First-principles data

* TaMnSe5 (P21/m), moments aligned ferromagnetically: BEEF-vdW mean atomic volume 23.7 Å³ per atom
* Y6AgIn5 (Cmmm): MVS density of electronic states g(E) within roughly 0.4 eV on either side of the Fermi level 0.490 states/eV per atom
* Sn2HfF8 (C2/m): DSH calculated band gap 6.73 eV
* CoFe (C2/m): mBEEF net magnetic moment μ 2.11 μB per atom; vs experimental value: Fe0.5Co0.5 (Pm-3m): saturation moment per atom 2.42 μB (magnetization)
* Ti2Ir3CuSi4 (P-4m2): PET-OMat-S (machine-learned potential) G_VRH 38.52 GPa, aggregate Young's modulus Y (VRH) 107.8 GPa, elastic tensor component C11 187.7 GPa, elastic tensor component C12 160.9 GPa, elastic tensor component C13 152.0 GPa, elastic tensor component C33 335.8 GPa
* 3R-MoSe2, -1% [0001] uniaxial strain: HSE06+D3 calculated E_g (direct) 2.027 eV, harmonic mean of the directional hole effective masses 0.844 mₑ; vs experimental value: MoSe2 (phase not stated): hole mass 0.67 m_e (monolayer, spin-resolved, lighter of two spin-split valence bands); unstrained MoSe2 (P63/mmc): smallest direct gap 1.54 eV (spectroscopic ellipsometry)
* CrI2 (Cmc21): r2SCAN net magnetic moment μ 1.33 μB per atom
* Tl4WO5 (I4): SevenNet-l3i5 (machine-learned potential) (remark: doubtful) G_VRH 17.07 GPa, aggregate Young's modulus Y (VRH) 42.58 GPa, elastic tensor component C11 36.38 GPa, elastic tensor component C12 10.64 GPa, elastic tensor component C13 17.64 GPa, elastic tensor component C33 131.2 GPa
* Mg2RhCuO6 (R3), +2% [11-20] uniaxial strain: SevenNet-l3i5 (machine-learned potential) mean atomic volume 10.4 Å³ per atom
* CuPTe3 (Cmc21): LDA mean atomic volume 25.8 Å³ per atom
* TaCoNi2 (Amm2), +1.5% biaxial strain in the (001) plane: r2SCAN cell parameter a 4.211 Å, lattice constant b 5.263 Å, c lattice constant 8.713 Å, theoretical density 12.29 g cm⁻³, mean NN distance 2.475 Å, shortest Ni nearest-neighbour distance 2.455 Å
* CdSc4Ir2 (R-3m): PBEsol calculated band gap 0.00 eV
* TiPtSe2Te2 (P-3m1): rev-vdW-DF2 density of electronic states g(E) within roughly 0.2 eV on either side of the Fermi level 0.338 states/eV per atom
* Li5AgCu (Imm2): r2SCAN mean atomic volume 15.8 Å³ per atom
* Ta6MoW4Ir (Imm2): HSE06 density of electronic states g(E) within roughly 0.4 eV on either side of the Fermi level 0.422 states/eV per atom
* Ta7Ir (Im-3m): PET-OMat-S (machine-learned potential) mean atomic volume 17.6 Å³ per atom